NbTiAlO6 in P4_2nm, tetragonal, +1% strain applied along the [110] axis by MACE-MPA-0 (machine-learned potential) => cell volume per atom 10.7 Å3/atom
CsLiNb2O6 in P4/mmm by r²SCAN => cell volume per atom 13.1 Å3/atom
FeTaB in P-62m, hexagonal by GGA-PBEsol => cell volume per atom 10.7 Å3/atom
VMoS3Se in P3m1, trigonal by PBE+D3(BJ) => cell volume per atom 17.4 Å3/atom
ZnCdSe2 in P3m1, trigonal by PET-MAD-S 1.6 (machine-learned potential) => cell volume per atom 25.7 Å3/atom
GeSc2Se4 in I-4m2, tetragonal by PET-OMat-S (machine-learned potential) => cell volume per atom 23.9 Å3/atom
SnTaS8 in P422, tetragonal by PET-OMat-S (machine-learned potential) => cell volume per atom 22.3 Å3/atom
BiScO3 in P4mm by GGA-PBEsol => cell volume per atom 14.2 Å3/atom; vs observed: BiScO3 (C2): volume = 13.73 Å³/atom (diffraction)
cubic tantalum carbide by PET-OMat-S (machine-learned potential) => cell volume per atom 11.2 Å3/atom; vs observed: volume = 11.04 Å³/atom (diffraction)
NbTaN2 in P-6, hexagonal by PET-MAD-S 1.6 (machine-learned potential) => cell volume per atom 11.5 Å3/atom
CrZrHfN3 in Imm2, orthorhombic, under 6 GPa pressure by GGA-PBEsol (remark: doubtful) => cell volume per atom 10.4 Å3/atom
Sc3AlN4 in P21/m by r²SCAN => cell volume per atom 10.7 Å3/atom
high cristobalite (silica) by PET-MAD-S 1.6+D3(BJ) (machine-learned potential) => cell volume per atom 16.8 Å3/atom; vs observed: volume = 15.04 Å³/atom (diffraction)
AlScN2 in R-3m, rhombohedral by GGA-PBEsol => cell volume per atom 9.7 Å3/atom
HgCdTe2 in Pmc2_1, orthorhombic, +3.6% strain applied along the [100] axis by GGA-PBEsol => cell volume per atom 34.8 Å3/atom
TaP in P-62m by GGA-PBEsol => cell volume per atom 17.5 Å3/atom
graphite (carbon) in P6_3/mmc, hexagonal, (0001) biaxial strain, ε = -1.6% by GFN1-xTB (tight binding) => cell volume per atom 8.3 Å3/atom; vs observed: unstrained C (P63/mmc): volume = 8.82 Å³/atom (diffraction)
NiPdSi2 in Pmm2, orthorhombic, -0.75% strain applied along the [001] axis by PET-OMat-S (machine-learned potential) (remark: doubtful) => cell volume per atom 13.0 Å3/atom
Ru4Ge3Si in R3, rhombohedral, (0001) biaxial strain, ε = -1% by PET-OMat-S+D3(BJ) (machine-learned potential) => cell volume per atom 13.6 Å3/atom
CuGaAsBr in I212121 by PET-MAD-S 1.6 (machine-learned potential) => cell volume per atom 23.6 Å3/atom
AgAlTe2 in Amm2, at 2 GPa by r²SCAN+D3(BJ)-ATM => cell volume per atom 25.8 Å3/atom; vs observed: AgAlTe2 (I-42d) at ambient pressure: volume = 29.31 Å³/atom (diffraction)
GaAlAsSb in R3m, at 1 GPa by RPBE => cell volume per atom 26.9 Å3/atom
SnO2 in P3121 by GGA-PBEsol => cell volume per atom 16.4 Å3/atom; vs observed: SnO2 (P42/mnm): volume = 11.91 Å³/atom (diffraction)
rocksalt aluminum arsenide in Fm-3m, cubic by GFN1-xTB (tight binding) => cell volume per atom 16.6 Å3/atom; vs observed: AlAs (F-43m): volume = 22.67 Å³/atom (diffraction)
Cd2NF in R-3m, rhombohedral, +1.5% strain applied along the [0001] axis by WC => cell volume per atom 14.4 Å3/atom
Zn2CdS2Te in Imm2, orthorhombic by GGA-PBE => cell volume per atom 24.9 Å3/atom
WMoS4 in P-6m2, at 1 GPa by PET-OMAD-S+D3(BJ) (machine-learned potential) => cell volume per atom 16.2 Å3/atom
CoIrRuTa in Pmmm, orthorhombic by GGA-PBEsol => cell volume per atom 13.6 Å3/atom
Ga5In5NiLa2 in I-4m2, tetragonal, (001) biaxial strain, ε = -1.6% by SevenNet-0 (machine-learned potential) => cell volume per atom 23.5 Å3/atom
PdK2C2 in P-3m1, trigonal, (10-10) biaxial strain, ε = -1.5% by GGA-PBEsol => cell volume per atom 23.1 Å3/atom
Zn2SnGeN4 in Pc, at 7.5 GPa by r²SCAN+D3(BJ) => cell volume per atom 11.8 Å3/atom
Pb2Cu5Ag in Amm2, orthorhombic by GGA-PBEsol => cell volume per atom 15.8 Å3/atom